Calculated properties

According to r²SCAN, Ir$_{6}$CoTi (Fm-3m) has a J$_{s}$ of 0.00 T and a magnitude of the spin polarisation of the Fermi-level density of states of 0.00 %.

According to r²SCAN, B-phase vanadium dioxide has a J$_{s}$ of 0.34 T, a magnitude of the spin polarisation of the Fermi-level density of states of 100 % and a ferromagnetic stabilization energy relative to the lowest competing magnetic order of 10 meV per magnetic atom.

According to r²SCAN, MgV2O4 (I41/amd) has a J$_{s}$ of 0.00 T and a ferromagnetic stabilization energy relative to the lowest competing magnetic order of -33 meV per magnetic atom.

At the r²SCAN level, CaCrO3 (Pnma) shows a J$_{s}$ of 0.00 T and a ferromagnetic stabilization energy relative to the lowest competing magnetic order of -25 meV per magnetic atom.

At the r²SCAN-L level, Zn$_{2}$Mo$_{6}$Ta$_{6}$Mg$_{4}$C$_{9}$ (C2/m) shows a J$_{s}$ of 0.00 T and a magnitude of the spin polarisation of the Fermi-level density of states of 0.00 %.

At the r²SCAN+rVV10 level, Bi$_{4}$Te$_{5}$ (C2/m) shows a J$_{s}$ of 0.00 T and a ferromagnetic stabilization energy relative to the lowest competing magnetic order of -16 meV per magnetic atom.

According to r²SCAN+U, Mn$_{5}$O$_{8}$ (R-3m) has a J$_{s}$ of 1.59 T and a ferromagnetic stabilization energy relative to the lowest competing magnetic order of 2.8 meV per magnetic atom.

At the r²SCAN level, Pt$_{3}$Ni (R-3m) (remark: the magnetic order is undecided) shows a J$_{s}$ of 0.33 T, a magnitude of the spin polarisation of the Fermi-level density of states of 17 % and a ferromagnetic stabilization energy relative to the lowest competing magnetic order of 1 meV per magnetic atom.

According to r²SCAN, PdLu$_{2}$ (I4/mmm) has a J$_{s}$ of 0.00 T and a magnitude of the spin polarisation of the Fermi-level density of states of 0.00 %.

When CoMnGe (Pnma) is measured, the saturation moment per atom is 1.287 μB (orthorhombic TiNiSi-type, literature measurement). According to r²SCAN, orthorhombic CoMnGe has a J$_{s}$ of 1.20 T and a magnitude of the spin polarisation of the Fermi-level density of states of 84 %.

According to r²SCAN+U, K2NiF4-type CrSr$_{2}$O$_{4}$ has a J$_{s}$ of 0.00 T and a ferromagnetic stabilization energy relative to the lowest competing magnetic order of -58 meV per magnetic atom.

At the r²SCAN+U level, VO (vanadium monoxide) (Pmmn) shows a J$_{s}$ of 0.00 T and a ferromagnetic stabilization energy relative to the lowest competing magnetic order of -329.4 meV per magnetic atom.